Calculated properties

[r2SCAN meta-GGA] SC16 gallium monoarsenide (Pa-3, No. 205), substitutional carbon on the arsenic site (CAs), dopant: C, 6.25%: length of lattice vector a = 6.876 Å, avg. dopant–NN distance (4 neighbors) = 2.041 Å, volume change per atom = -3.745 %
[r2SCAN meta-GGA] Ti2Nb3Ge3 (P63/mcm), Zr substituting for Ti, 1 in 8: length of lattice vector a = 7.649 Å, lattice constant c = 5.209 Å, avg. dopant–NN distance (8 neighbors) = 2.718 Å, volume change per atom = 1.389 %
[r2SCAN meta-GGA] Ag3PSe4 (Pmn21), Al substituting for P, 1 in 4: length of lattice vector a = 7.948 Å, length of lattice vector b = 7.370 Å, lattice constant c = 6.687 Å, avg. dopant–NN distance (4 neighbors) = 2.376 Å, volume change per atom = 0.431 %
[r2SCAN meta-GGA] Pb5CdS3Se3 (Pmm2, No. 25), substitutional chlorine on the sulfur site (ClS) (site 1 of 3), substitution level 1/6: length of lattice vector a = 4.268 Å, length of lattice vector b = 6.047 Å, lattice constant c = 12.72 Å, avg. dopant–NN distance (6 neighbors) = 3.146 Å, volume change per atom = 1.536 %
[r2SCAN meta-GGA] Ag2CO3 (P21/m): length of lattice vector a = 3.174 Å, length of lattice vector b = 9.658 Å, lattice constant c = 4.906 Å, mass per unit volume = 6.101 g/cm³, average nearest-neighbor distance = 1.599 Å, lattice parameter β (conventional cell) = 93.61 ° [measured: a = 4.852, b = 9.549, c = 3.254 Å (295 K, synchrotron X-ray powder diffraction, on the paper's own axes), density 6.08 g/cm³ (298 K)]
[r2SCAN meta-GGA] Tl2RuCl2Br4 (C2/m, No. 12): length of lattice vector a = 11.98 Å, length of lattice vector b = 7.413 Å, lattice constant c = 7.554 Å, mass per unit volume = 5.694 g/cm³, average nearest-neighbor distance = 2.626 Å, lattice parameter β (conventional cell) = 128.5 °
[r2SCAN meta-GGA] MgZn6O7 (I-4m2), Al substituting for Zn (site 1 of 3), 16.7% Al: length of lattice vector a = 3.208 Å, lattice constant c = 32.21 Å, avg. dopant–NN distance (4 neighbors) = 1.830 Å, volume change per atom = 0.380 %
[HSE06 hybrid DFT] Fr2NaTlCl6 (Fm-3m, No. 225), substitutional bromine on the chlorine site (BrCl), dopant: Br, 16.7%: length of lattice vector a = 10.94 Å, avg. dopant–NN distance (2 neighbors) = 2.859 Å, volume change per atom = 2.914 %
[r2SCAN meta-GGA] Ca8Bi5S (I-4, No. 82), substitutional indium on the bismuth site (InBi) (site 1 of 2), substitution level 1/10: length of lattice vector a = 9.479 Å, lattice constant c = 9.713 Å, avg. dopant–NN distance (8 neighbors) = 3.422 Å, volume change per atom = 0.914 %
[HSE06 hybrid DFT] Na2B2Se7 (P-1, No. 2): length of lattice vector a = 6.823 Å, length of lattice vector b = 8.236 Å, lattice constant c = 11.10 Å
[HSE06 hybrid DFT] MnSe2O5 (C2/c): length of lattice vector a = 8.029 Å, length of lattice vector b = 10.96 Å, lattice constant c = 5.962 Å
[r2SCAN meta-GGA] VNi2Al3 (P4/mmm, No. 123): length of lattice vector a = 2.777 Å, lattice constant c = 9.730 Å, mass per unit volume = 5.516 g/cm³, average nearest-neighbor distance = 2.507 Å, separation of the closest pair of atoms = 2.463 Å
[GGA-PBEsol] Y3CTe (Cmcm, No. 63), substitutional titanium on the yttrium site (TiY) (14-fold site), substitution level 1/18: length of lattice vector a = 3.798 Å, length of lattice vector b = 12.34 Å, lattice constant c = 9.461 Å, avg. dopant–NN distance (2 neighbors) = 2.196 Å, volume change per atom = -1.770 %
[r2SCAN meta-GGA] ordered Ga0.125Al0.875Sb (P3m1, No. 156), substitutional titanium on the aluminum site (TiAl) (site 3 of 7), substitution level 1/21: length of lattice vector a = 4.356 Å, lattice constant c = 28.73 Å, avg. dopant–NN distance (4 neighbors) = 2.723 Å, volume change per atom = 0.464 %
[r2SCAN meta-GGA] FePt5 (C2/m, No. 12): length of lattice vector a = 12.10 Å, length of lattice vector b = 2.757 Å, lattice constant c = 5.530 Å, mass per unit volume = 19.10 g/cm³, average nearest-neighbor distance = 2.709 Å, lattice parameter β (conventional cell) = 103.5 °
[r2SCAN meta-GGA] Ni3In (P6_3/mmc, No. 194): length of lattice vector a = 5.288 Å, lattice constant c = 4.185 Å [measured: a = 5.332, c = 4.234 Å]
[r2SCAN+D3(BJ)] orthorhombic mercury monoxide, substitutional bismuth on the mercury site (BiHg), dopant: Bi, 6.25%: length of lattice vector a = 6.777 Å, lattice constant c = 3.525 Å, avg. dopant–NN distance (2 neighbors) = 2.273 Å, volume change per atom = -0.250 %
[r2SCAN meta-GGA] Sr2ZnO2I2, S substituting for O in a sheet, 1 in 8: length of lattice vector a = 4.214 Å, distance between the outermost atomic planes = 6.767 Å, avg. dopant–NN distance (2 neighbors) = 2.270 Å, change in the in-plane area per atom = 4.301 %
[r2SCAN meta-GGA] ZrMoO5 (C2/c, No. 15): length of lattice vector a = 8.261 Å, length of lattice vector b = 8.180 Å, lattice constant c = 7.812 Å, mass per unit volume = 3.844 g/cm³, average nearest-neighbor distance = 1.829 Å, lattice parameter β (conventional cell) = 119.0 °
[GGA-PBEsol] niobium tetratelluride (C2/c, No. 15), substitutional calcium on the niobium site (CaNb), substitution level 1/6: length of lattice vector a = 9.171 Å, length of lattice vector b = 9.177 Å, lattice constant c = 6.962 Å, avg. dopant–NN distance (8 neighbors) = 3.050 Å, volume change per atom = 2.270 %
[GGA-PBEsol] Fe3CoPtNi3 (P4mm, No. 99), substitutional copper on the nickel site (CuNi) (next to 4 Fe, 4 Ni and 4 Pt), substitution level 1/12: length of lattice vector a = 3.547 Å, lattice constant c = 7.265 Å, avg. dopant–NN distance (12 neighbors) = 2.565 Å, volume change per atom = 0.329 %
[r2SCAN meta-GGA] BaSi4O9 (P-6c2), Bi substituting for Si (6-fold site), 1 in 8: length of lattice vector a = 6.705 Å, lattice constant c = 9.816 Å, avg. dopant–NN distance (6 neighbors) = 2.205 Å, volume change per atom = 10.91 %
[HSE06 hybrid DFT] MgBeSn2As4 (I-4, No. 82): length of lattice vector a = 5.803 Å, lattice constant c = 11.75 Å, mass per unit volume = 4.786 g/cm³, average nearest-neighbor distance = 2.411 Å, separation of the closest pair of atoms = 2.292 Å
[r2SCAN meta-GGA] hafnium(III) nitride (P6_3/mmc, No. 194): length of lattice vector a = 3.144 Å, lattice constant c = 5.427 Å, mass per unit volume = 13.76 g/cm³, average nearest-neighbor distance = 2.266 Å, separation of the closest pair of atoms = 2.266 Å [measured: HfN (fcc, Fm-3m): density 13.84 g/cm³ (theoretical density)]
[r2SCAN+D3(BJ)] HfTiSnS6 (Cm, No. 8): length of lattice vector a = 13.20 Å, length of lattice vector b = 3.568 Å, lattice constant c = 8.631 Å
[r2SCAN meta-GGA] Sr3Ir4Ga4 (I-42m, No. 121), substitutional tin on the gallium site (SnGa), substitution level 1/12: length of lattice vector a = 7.783 Å, lattice constant c = 7.786 Å, avg. dopant–NN distance (4 neighbors) = 2.643 Å, volume change per atom = 1.274 %
[r2SCAN meta-GGA] Y6In2C (Fm-3m): length of lattice vector a = 9.810 Å
[r2SCAN meta-GGA] La5B2N4O2 (P-1, No. 2), substitutional sulfur on the oxygen site (SO), substitution level 1/4: length of lattice vector a = 3.710 Å, length of lattice vector b = 6.580 Å, lattice constant c = 9.119 Å, avg. dopant–NN distance (7 neighbors) = 2.880 Å, volume change per atom = 3.811 %
[r2SCAN meta-GGA] orthorhombic bismuth metasilicate (Cmc2_1, No. 36): length of lattice vector a = 15.24 Å, length of lattice vector b = 5.492 Å, lattice constant c = 5.339 Å, mass per unit volume = 7.819 g/cm³, average nearest-neighbor distance = 1.896 Å, mean bond length at the Si site for 4-fold coordination = 1.636 Å [measured: a = 15.19, c = 5.314 Å (on the paper's own axes)]
[r2SCAN+D3(BJ)] laitakarite (Bi4Se3) (R-3m), O substituting for Se (3-fold site), 1 in 12: length of lattice vector a = 4.234 Å, lattice constant c = 40.47 Å, avg. dopant–NN distance (3 neighbors) = 2.316 Å, volume change per atom = -2.215 %
[GGA-PBEsol] EuAl2Ge2 (P-3m1, No. 164): length of lattice vector a = 4.208 Å, lattice constant c = 6.969 Å [measured: a = 4.214, c = 7.32 Å (293 K, diffraction)]
[GGA-PBEsol] full-Heusler TiCo2Ge: length of lattice vector a = 5.765 Å, mass per unit volume = 8.261 g/cm³, average nearest-neighbor distance = 2.497 Å, separation of the closest pair of atoms = 2.497 Å [measured: a = 5.807 Å]